DFT results

| crystal | symmetry | case | functional | remark | result | experiment |
|---|---|---|---|---|---|---|
| ordered WSe0.5Te1.5 | - | free-standing 2D crystal, +3% in-plane uniaxial strain perpendicular to the shortest lattice vector | DFT (LDA) | doubtful | CBM depth below vacuum 3.80 eV | - |
| YGaAlN3 | Cm | [100] axis strained uniaxially by +1.5% | DFT-PBE | without LO-TO splitting | top zone-centre optical mode 684 cm^-1 | - |
| Sn2PbSi5 | Cmm2 | (001) in-plane biaxial strain of +2%, no out-of-plane cell relaxation | DFT (LDA) | - | mean density of states in a window of roughly ±0.2 eV centred on E_F 0.055 states/eV per atom | - |
| NiAl | R-3m | - | DFT-PBEsol | - | mean density of states in a window of roughly ±0.2 eV centred on E_F 0.392 states/eV per atom; mean Fermi speed 6.422 10⁵ m/s | - |
| α-bismuth(I) iodide | C2/m | initial space group C2/m, form 2 | HSE06@PBE | - | calculated energy band gap 0.92 eV | band gap 0.17 eV (roughly, a direct gap, at 80 K, by angle-resolved photoemission, on a single crystal) |
| VReS2Se2 | P3m1 | - | DFT (LDA) | - | net spin moment 0.00 μB/atom | - |
| MgCuO2 | P-6m2 | - | DFT (r2SCAN) | doubtful: a missing or small moment may come from starting with too little spin, or none | mean density of states in a window of roughly ±0.2 eV centred on E_F 0.427 states/eV per atom; mean Fermi speed 2.963 10⁵ m/s | - |
| barium diselenide (BaSe2) | I4/mmm | - | DFT-PBEsol | doubtful: it relaxed to a cell whose proportions differ from the given one's by over 8% | wavenumber of the lowest-lying optical phonon at the Brillouin zone centre (negative if imaginary) 49.00 cm^-1 | - |
| MoFeGa | I4mm | [001] axis strained uniaxially by +3.6% | AM05 | doubtful | mean density of states in a window of roughly ±0.2 eV centred on E_F 0.710 states/eV per atom; mean Fermi speed 3.109 10⁵ m/s; total energy per atom referenced to zero strain 5.306 meV per atom; σ_uniaxial (tensile > 0) 4.114 GPa | - |
| Tm | P63/mmc | - | DFT (r2SCAN) | - | mean density of states in a window of roughly ±0.2 eV centred on E_F 2.842 states/eV per atom; mean Fermi speed 0.912 10⁵ m/s; near-E_F spin polarization -76.21 %; largest on-site spin moment 1.371 μ_B | ordered moment 7 μB (hexagonal, for Tm, neutron diffraction) |
| Li4PCl | R-3m | - | HSE06@PBE | - | calculated energy band gap 1.49 eV | - |
| PbGe2C | P3m1 | biaxially strained by -2% in the (0001) plane | DFT (LDA) | - | mean density of states in a window of roughly ±0.2 eV centred on E_F 0.445 states/eV per atom; mean Fermi speed 5.685 10⁵ m/s | - |
| HfNb2CrC4 | R3m | - | PET-OMat-S (machine-learned potential) | - | volume per atom 11.0 Å³ per atom | - |
| LaBiFe2O6 | R32 | moments aligned ferromagnetically | DFT-PBEsol | - | volume per atom 11.2 Å³ per atom | - |
| beta-trisilicon tetranitride | P63/m | - | DFT (r2SCAN) | without LO-TO splitting | top zone-centre optical mode 1069 cm^-1 | highest zone-centre phonon 1045 cm⁻¹ (beta, ceramic, 300 K, micro-Raman) |
| SbSI | P21/m | - | PBE+D3(BJ) | - | energy relative to the Pnma phase 35.14 meV per atom | - |
| SnIn2Te4 | I-4m2 | - | DFT (r2SCAN) | - | mean density of states in a window of roughly ±0.2 eV centred on E_F 0.384 states/eV per atom | - |
| MnFeP2 | Pmc21 | - | AM05 | - | net spin moment 0.20 μB/atom | - |
| NiClI | R3m | - | PBE+D3(BJ) | - | lattice parameter along the a axis 3.706 Å; lattice constant c 18.02 Å; theoretical density 5.138 g/cm³; mean nearest-neighbor separation 2.535 Å; smallest first-neighbour distance of iodine 2.654 Å; longest I–neighbour distance in the first coordination sphere 2.654 Å | - |
| NbMo2 | P-3m1 | biaxially strained by +3.6% in the (0001) plane | PET-OMAD-S (machine-learned potential) | - | wavenumber of the lowest-lying optical phonon at the Brillouin zone centre (negative if imaginary) 168.7 cm^-1 | - |
| MnCu2F6 | P21/c | - | PBE+U | - | largest on-site spin moment 4.550 μ_B | - |
| Sr2TiPbO6 | P4/mmm | at 6 GPa | DFT-PBE | - | volume change -3.993 % | - |
| ScTaO4 | P-4m2 | - | DFT (LDA) | - | directionally averaged hole effective mass (harmonic mean) 1.178 m_0 | - |
| Pb2SSe | - | sheet | DFT-PBE | doubtful | cell length b 4.371 Å | - |